DFT results

| crystal | space group | case | measured | functional | remark | result |
|---|---|---|---|---|---|---|
| orthorhombic Cs$_2$CaTe$_2$ | No. 72 | - | - | GGA-PBEsol | - | mean electron mass 0.29 m_e |
| trigonal ScInPbBr$_6$ | No. 149 | - | - | r²SCAN | - | hole mass (harmonic mean over directions) 1.549 m_e |
| tetragonal Rh$_2$Cu$_3$ | No. 139 | at 16 gigapascals | - | rev-vdW-DF2+SOC | doubtful | net moment 0.10 μB/atom |
| trigonal Ta$_2$Mo$_3$VC$_3$ | No. 156 | - | - | HSE06 | - | density of states within about 0.2 eV of the Fermi level 0.343 states/eV per atom |
| layered hexagonal scandium nitride | - | - | ScN (Fm-3m): electronic permittivity = 8.3 (film, spectroscopic ellipsometry), refractive index = 2.46 | GGA-PBEsol | doubtful | mean electronic relative permittivity 8.356; long-wavelength refractive index (mean over directions) 2.891 |
| YCuO3 | R-3c | - | - | LDA (VWN) | - | density of states within about 0.4 eV of the Fermi level 0.276 states/eV per atom |
| hexagonal Co$_3$Si | No. 194 | - | - | PBEsol+DMFT | - | largest lasting moment of a d shell in the paramagnet 0.267 μB; largest instantaneous moment of a d shell 1.434 μB; mass enhancement of the quasiparticles 1.534 |
| tetragonal Ti$_2$AuNi$_3$Al$_2$ | No. 115 | - | - | GGA-PBEsol | - | density of states within about 0.2 eV of the Fermi level 0.789 states/eV per atom |
| tetragonal Mg$_2$Sc$_3$Cu | No. 123 | - | - | GGA-PBEsol | - | lowest optical phonon at the zone centre (negative if imaginary) 88.20 cm⁻¹ |
| AgCu5 | P4/mmm | +1.5% uniaxial strain along [110] | - | WC | - | volume 12.3 Å³/atom |
| BaReF6 | R-3 | - | - | r²SCAN | - | net moment 0.38 μB/atom |
| rhombohedral manganese disulfide | No. 166 | +3.6% biaxial strain in (0001), no Poisson relaxation | - | N12 | - | net moment 1.00 μB/atom |